Crystal & Space group & Case & Theory & Remark & Result & experiment \\
\hline
Cs2F6KRh & Fm-3m & (110) surface, 9.6 Å film & vdW-DF3-opt2 & - & calculated direct band gap 1.745 eV & - \\
Ca2GeIn2Sr & Cmcm & neutral point defect V_Ge, 36-atom cell, from the pure elements & DFT (r2SCAN) & - & formation enthalpy 1.95 eV & - \\
Ba2Se8Ti3 & C2/m & (110) surface, 6.6 Å film & DFT-PBEsol & - & electron affinity (EA) 4.04 eV & - \\
Ta3VCu2 & Amm2 & - & DFT (r2SCAN) & - & V/N 15.2 Å³ per atom & - \\
AgPt3 & P-6m2 & neutral point defect N_i, 36-atom cell, Pt-rich & DFT (r2SCAN) & - & formation enthalpy 2.90 eV & - \\
IrYZn & P31m & - & TM & - & density of states within about 0.4 eV of the Fermi energy 0.489 states/eV per atom & - \\
cesium nickel tribromide & P6_3/mmc & neutral point defect V_Ni, 30-atom cell & DFT-PBEsol & - & total spin magnetic moment of the cell 8 μB; maximum site-projected spin moment 1.261 μB & - \\
Ta4CrFe3 & P4/mmm & neutral C interstitial, 32-atom cell & r²SCAN+rVV10 & - & density of states within about 0.4 eV of the Fermi energy 0.667 states/eV per atom; spin polarization around the Fermi energy 16.62 %; total spin magnetic moment of the cell 14.46 μB; maximum site-projected spin moment 1.827 μB & - \\
ilmenite-type nickel titanium oxide & - & point defect Al_Ti, 1 in 8 & AM05 & not the ground state; doubtful: the moment doesn't fit the electron count, so bands are partly filled on this k-mesh & total spin magnetic moment of the cell 16.45 μB; maximum site-projected spin moment 1.538 μB & - \\
ordered W0.5Mo0.5SSe & P3m1 & point defect Sb_Se (next to 3 Mo), 1 in 8 & DD-r²SCANH & - & calculated highest occupied to lowest unoccupied eigenvalue gap 0.000 eV & - \\
HfTi3Bi2P2 & P3m1 & - & MACE-MPA-0 (machine-learned potential) & - & C44 98.77 GPa; ν_VRH 0.276; vL (polycrystal) 4.699 km s⁻¹; polycrystalline shear wave velocity 2.613 km s⁻¹; Debye temperature (elastic) 322.4 K & - \\
sodium aurate & Cmcm & (100) surface, 9.0 Å film & DFT (r2SCAN) & - & ionization potential (IP) 4.79 eV & - \\
Ga4NP2Sb & P3m1 & - & DFT (r2SCAN) & - & enthalpy of formation -0.17 eV atom⁻¹ & - \\
Ga2In4Sr3 & C2/m & (010) surface, 4.9 Å film & optB88-vdW & - & work function Φ 3.45 eV & - \\
ordered Mg0.5Cd0.5S0.5Se0.5 & P3m1 & - & DFT-PBEsol & - & calculated widest band gap in the vicinity of the Fermi level 1.649 eV; calculated highest occupied to lowest unoccupied eigenvalue gap 1.649 eV & - \\
Ta2WMoCo8 & P3m1 & - & BEEF-vdW & - & density of states within about 0.4 eV of the Fermi energy 1.464 states/eV per atom; spin polarization around the Fermi energy -18.38 %; maximum site-projected spin moment 1.274 μB & - \\
NbV3O8 & Pm & - & DFT (LDA) & - & net magnetic moment μ 0.33 μ_B/atom & - \\
GeO2 & Pnma & - & DFT-PBEsol & doubtful: it relaxed to a cell whose proportions differ from the given one's by over 8% & V/N 12.1 Å³ per atom & GeO2 (P42/mnm): volume 9.23 Å³/atom (diffraction) \\
BIr4Mg2Sc2 & I4/mmm & (101) surface, 18.7 Å film & DFT (LDA) & - & density of states within about 0.2 eV of the Fermi energy 0.258 states/eV per atom & - \\
HfMgO6V2 & R3 & neutral point defect v_V (site 1 of 2), 40-atom cell, from the pure elements & DFT-PBEsol & - & formation enthalpy 1.65 eV & - \\
Ge2LaMgPt & I-4m2 & point defect Co_Pt, 1 in 5 & DFT (r2SCAN) & - & lattice parameter a 4.242 Å; lattice constant c 11.03 Å; average bond length at the dopant site (4 nearest neighbors) 2.437 Å; change in average atomic volume -1.007 % & - \\
NbCoGe & Pnma & (001) surface, 14.2 Å film & DFT (r2SCAN) & - & ⟨dNN⟩ 2.438 Å; height difference between the highest and lowest nuclei in the film 12.72 Å; shortest interatomic distance 2.297 Å & - \\
ordered In0.5Ga0.5P0.75As0.25 & R3m & neutral point defect V_P (site 3 of 6), 48-atom cell & DFT (r2SCAN) & - & mean radial shift ⟨Δr⟩ of the defect's first neighbours (negative if inward) -0.183 Å; maximum change in position of a host atom 1.081 Å & - \\
YZn2O6 & P-31m & - & DFT-PBEsol & - & enthalpy of formation -1.06 eV atom⁻¹ & - \\
hexagonal tungsten silicide & P6_222 & point defect Be_Si, 1 in 18 & TM & doubtful: it includes the strain energy of another functional's geometry & ΔE_sub -0.14 eV & - \\
AsHSr & P2_1/m & neutral point defect V_As, 48-atom cell, from the pure elements & DFT (r2SCAN) & doubtful & formation enthalpy 2.23 eV & - \\
ordered Mg0.25Hg0.25Zn0.5S & Cm & - & DFT (r2SCAN) & - & hole conductivity effective mass (directional harmonic mean) 0.627 m₀; arithmetic mean of the Voigt and Reuss shear moduli 24.07 GPa; polycrystalline Young's modulus (Hill) 64.41 GPa; ν_VRH 0.338; vL (polycrystal) 4.626 km s⁻¹; polycrystalline shear wave velocity 2.287 km s⁻¹ & - \\
Co7Mn3 & P4/mmm & (101) surface, 4.8 Å film & hybrid DFT (HSE06) & not the ground state; doubtful: it includes the strain energy of another functional's geometry & surface energy γ 1.80 J/m2 & - \\
VMoN2 & P-6m2 & (11-20) surface, 4.2 Å film & HSE12s & - & work function Φ 4.05 eV & - \\
Ru2Si & C2/m & (100) surface, 9.7 Å film & DFT (r2SCAN) & - & calculated electronic band gap 0.00 eV & - \\
AlAs2In5P4 & Pm & neutral point defect As_P (site 3 of 4), 24-atom cell, from the pure elements & optPBE-vdW & doubtful: it includes the strain energy of another functional's geometry & formation enthalpy 0.18 eV & - \\
inverse spinel NFO & Imma & neutral point defect V_Fe (4-fold site), 28-atom cell, from the pure elements & DFT-PBEsol & doubtful & formation enthalpy 1.46 eV & - \\